SiO2 [Fd-3m], +2.4% uniaxial strain along [111] by non-SCC DFTB (tight binding) => V/N 16 A^3/atom; vs experiment: unstrained SiO2 (Fd-3m): volume 15.04 Å³/atom (diffraction)
FeGeSc [P-62m] by GGA-PBEsol => V/N 15 A^3/atom
Mo [Fm-3m] by PET-OMat-S (machine-learned potential) => V/N 16 A^3/atom; vs experiment: Mo (Im-3m): volume 15.59 Å³/atom (diffraction)
tetrairon nitride [Pm-3m], uniaxial strain ε = +0.5% along [001] by GGA-PBEsol (remark: doubtful) => V/N 10 A^3/atom; vs experiment: unstrained Fe4N (P-43m): volume 10.89 Å³/atom (diffraction)
ClFK2O4S2 [Pm], uniaxial strain ε = -1% along [100] by GGA-PBEsol => V/N 20 A^3/atom
ordered Sc0.5Al0.5N [R-3m], (11-20) in-plane biaxial strain of +2% by vdW-DF-cx => V/N 10 A^3/atom
MoN2Ta [P-6m2] by DFT-LDA => V/N 10 A^3/atom
lead iron tantalate [Pmm2] by rVV10 (remark: not the ground state) => V/N 13 A^3/atom